First-principles data

[vdW-DF-C09] Ge2SiN4 (R3m): calculated electronic band gap = 1.72 eV
[MACE-MPA-0+D3(BJ) (machine-learned potential)] ferroelectric LiTaO3: V/N = 10.6 Å3/atom; vs experiment: volume 10.57 Å³/atom (293 K, diffraction)
[LDA] Ni2Cu2Al3 (C2/m) (remark: doubtful: it includes the strain energy of another functional's geometry): formation energy = -0.35 eV/atom
[r2SCAN] CoAs (Pnma), (010) surface, 6.9 Å film: mean density of states in a window of roughly ±0.4 eV centred on E_F = 0.780 states/eV per atom
[r2SCAN] Hf2ZrS5Te, isolated sheet: valence band maximum below the vacuum level = 5.38 eV
[PW91] δ′-NbN (P6_3/mmc), (11-20)-oriented surface, 10.4 Å film (remark: doubtful: it includes the strain energy of another functional's geometry): surface energy σ = 2.54 J/m^2
[PET-OMAD-S (machine-learned potential)] AgTlSe (Pnma), (010)-oriented surface, 9.4 Å film: surface energy σ = 0.31 J/m^2
[HSE06@PBE] B1 BaSe, (110)-oriented surface, 6.9 Å film: calculated electronic band gap = 1.90 eV; vs experiment: bulk BaSe (Fm-3m): band gap 3.6 eV
[PBE] CoB (Pnma), (100)-oriented surface, 10.2 Å film: WF = 4.34 eV
[LDA] willemite-II Si3N4, neutral silicon-site vacancy, 28-atom cell: calculated max. energy gap near E_F = 3.332 eV, calculated gap between the highest occupied and lowest unoccupied levels = 0.000 eV; vs experiment: undoped Si3N4 (amorphous): band gap 5.0 eV (298 K)
[PBEsol] CaPbTi2O6 (Pmm2) (remark: doubtful): c = 4.423 Å
[PBE] SrInAs (P3m1): calculated max. energy gap near E_F = 0.425 eV, calculated gap between the highest occupied and lowest unoccupied levels = 0.425 eV